Computed values

When Ca1 Ni3 O4 (space group #223) is calculated with r²SCAN, the lattice constant a is 5.408 Å, the density ρ is 5.881 g/cm³ and the mean distance to the closest neighbouring atom is 1.966 Å.
We ran r²SCAN+rVV10 on Ge1 Sc1 Se3 (space group #36) and found that its lattice constant a is 3.780 Å, its b-axis length is 18.93 Å, its lattice parameter c is 6.704 Å, its density ρ is 4.908 g/cm³ and its mean distance to the closest neighbouring atom is 2.567 Å.
We ran r²SCAN on Cu1 O3 Y1 (space group #57) and found that its lattice constant a is 3.749 Å, its b-axis length is 12.22 Å, its lattice parameter c is 5.284 Å, its density ρ is 5.501 g/cm³ and its mean distance to the closest neighbouring atom is 1.917 Å.
We ran r²SCAN+rVV10 on AgCrP2S6 (space group P2/c) (-2.4% uniaxial strain along [001]) (remark: not the ground state) and found that its lattice constant a is 6.747 Å, its b-axis length is 10.65 Å, its lattice parameter c is 5.772 Å, its density ρ is 3.433 g/cm³, its mean distance to the closest neighbouring atom is 2.118 Å and its distance from chromium to the closest atom in its first coordination shell is 2.410 Å. In experiments on AgCrP2S6 (P2/c), a = 6.745, b = 10.632 Å (powder, X-ray diffraction, on the paper's own axes).
When SnGe3S2TeSe (space group Cm) (at 0.5 GPa) is calculated with GGA-PBEsol, the lattice constant a is 26.71 Å, the b-axis length is 3.960 Å, the lattice parameter c is 6.826 Å, the density ρ is 5.611 g/cm³, the mean distance to the closest neighbouring atom is 2.669 Å and the distance from selenium to the closest atom in its first coordination shell is 2.625 Å.
When orthorhombic AgCNS (space group Pnnm) (+2% biaxial strain in the (001) plane) is calculated with r²SCAN, the lattice constant a is 7.079 Å, the b-axis length is 11.47 Å, the lattice parameter c is 3.991 Å, the density ρ is 3.400 g/cm³, the mean distance to the closest neighbouring atom is 1.541 Å and the distance from sulfur to the closest atom in its first coordination shell is 1.646 Å. As measured, AgCNS (Pnnm) has a = 7.043, b = 11.219, c = 4.083 Å (diffraction, on the paper's own axes). As measured, unstrained AgCNS (C2/c) has a density of 4 g/cm³.
We ran HSE on ordered Cd0.25Zn0.75O (space group #115) (-1.5% (001) biaxial strain) and found that its lattice constant a is 3.265 Å, its lattice parameter c is 9.696 Å, its density ρ is 5.984 g/cm³, its mean distance to the closest neighbouring atom is 2.011 Å, its distance from oxygen to the closest atom in its first coordination shell is 1.987 Å and its maximum first-shell bond length around oxygen is 2.184 Å.
We ran HSE06+D3 on nitrosyl chloride (NOCl) (space group #62) and found that its lattice constant a is 5.174 Å, its b-axis length is 3.614 Å, its lattice parameter c is 12.31 Å, its density ρ is 1.888 g/cm³, its mean distance to the closest neighbouring atom is 1.555 Å and its distance from oxygen to the closest atom in its first coordination shell is 1.113 Å.
We ran GGA-PBEsol on B2 Fe5 Si1 (space group #140) (under 3 GPa) and found that its lattice constant a is 5.446 Å, its lattice parameter c is 10.10 Å, its density ρ is 7.292 g/cm³, its mean distance to the closest neighbouring atom is 2.086 Å, its distance from iron to the closest atom in its first coordination shell is 2.109 Å and its maximum first-shell bond length around iron is 2.163 Å. Experimentally, B2 Fe5 Si1 (tetragonal Cr5B3-type, I4/mcm) at ambient pressure has a = 5.556, c = 10.348 Å (X-ray powder diffraction).
When Br12 Cr1 Cs4 Ge1 (space group #166) (uniaxial strain ε = +3% along [0001]) is calculated with GGA-PBEsol, the lattice constant a is 7.435 Å, the lattice parameter c is 37.77 Å, the density ρ is 4.449 g/cm³, the mean distance to the closest neighbouring atom is 2.752 Å, the distance from chromium to the closest atom in its first coordination shell is 2.455 Å and the maximum first-shell bond length around chromium is 2.455 Å.
When hexagonal zirconium monoxide (under 20 GPa) is calculated with r²SCAN, the lattice constant a is 5.132 Å, the lattice parameter c is 3.128 Å, the density ρ is 7.488 g/cm³, the mean distance to the closest neighbouring atom is 2.139 Å, the distance from zirconium to the closest atom in its first coordination shell is 2.107 Å and the maximum first-shell bond length around zirconium is 2.202 Å.
When ordered In0.5Ga0.5Se0.875Te0.125 (space group #156) is calculated with rev-vdW-DF2, the lattice constant a is 3.962 Å, the lattice parameter c is 33.03 Å, the density ρ is 5.245 g/cm³ and the mean distance to the closest neighbouring atom is 2.605 Å.
When In2 O1 Sr6 (space group #225) (uniaxial strain ε = -0.5% along [111]) is calculated with r²SCAN, the lattice constant a is 10.67 Å, the density ρ is 4.222 g/cm³, the mean distance to the closest neighbouring atom is 2.837 Å, the distance from strontium to the closest atom in its first coordination shell is 2.572 Å, the maximum first-shell bond length around strontium is 2.572 Å and the average lateral strain is 0.095 %.
When Cl4 Sb4 Se3 Te1 (space group #156) (-1.6% (0001) biaxial strain) is calculated with HSE06+D3, the lattice constant a is 8.007 Å, the lattice parameter c is 6.391 Å, the density ρ is 4.649 g/cm³, the mean distance to the closest neighbouring atom is 2.676 Å, the distance from chlorine to the closest atom in its first coordination shell is 2.590 Å and the maximum first-shell bond length around chlorine is 3.075 Å.
We ran r²SCAN on Ga1 O8 V3 (space group #8) (spin-unpolarized) and found that its lattice constant a is 11.83 Å, its b-axis length is 3.676 Å, its lattice parameter c is 6.438 Å, its density ρ is 4.341 g/cm³ and its mean distance to the closest neighbouring atom is 1.790 Å.
We ran HSE on sodium indate (NaInO2) (space group #166) (uniaxial strain ε = -1.6% along [1-100]) and found that its lattice constant a is 3.208 Å, its lattice parameter c is 16.46 Å, its density ρ is 5.707 g/cm³, its mean distance to the closest neighbouring atom is 2.242 Å, its distance from oxygen to the closest atom in its first coordination shell is 2.182 Å and its maximum first-shell bond length around oxygen is 2.449 Å. Measurements on unstrained NaInO2 (rhombohedral delafossite, R-3m) find a = 3.235 Å (hexagonal setting).